monoclinic SnSc6Sb5 (C2/m) by r2SCAN+rVV10 → bulk modulus 71 GPa
hexagonal VPdS2 (P-6m2) by r2SCAN → bulk modulus 118 GPa
FeB-type titanium monosilicide by r2SCAN → bulk modulus 155 GPa
tetragonal Zn2Ir4MgGe (P4/mmm) by r2SCAN → bulk modulus 218 GPa
tetragonal Mn2NdBaO5 (P4/mmm) by r2SCAN+U → bulk modulus 132 GPa
tetragonal AgRhMg5 (P4/mmm) by r2SCAN → bulk modulus 60 GPa
trigonal Al2Cu3FeHf2 (P3m1) by r2SCAN → bulk modulus 141 GPa
ZrCuIn (Cmcm) by r2SCAN → bulk modulus 116 GPa
triclinic Mo2KSbO8 (P-1) by r2SCAN → bulk modulus 29 GPa
monoclinic Sr2AgB2O6 (C2/m) by r2SCAN → bulk modulus 80 GPa
cubic Al8Ir4Ti3 (Fm-3m) by r2SCAN → bulk modulus 176 GPa
orthorhombic Ni2Co2MgY (Imm2) by r2SCAN → bulk modulus 122 GPa
Mn5Co3 (Cmmm) by r2SCAN → bulk modulus 145 GPa
hexagonal scandium antimonide (P6_3/mmc) by r2SCAN+rVV10 → bulk modulus 73 GPa [experiment: ScSb (Fm-3m): bulk modulus = 58 GPa (powder, synchrotron X-ray diffraction under pressure)]
Sr4Ca3Au2 (C2/m) by r2SCAN → bulk modulus 20 GPa
tetragonal Al5Ti2Hf (I4/mmm) by r2SCAN → bulk modulus 118 GPa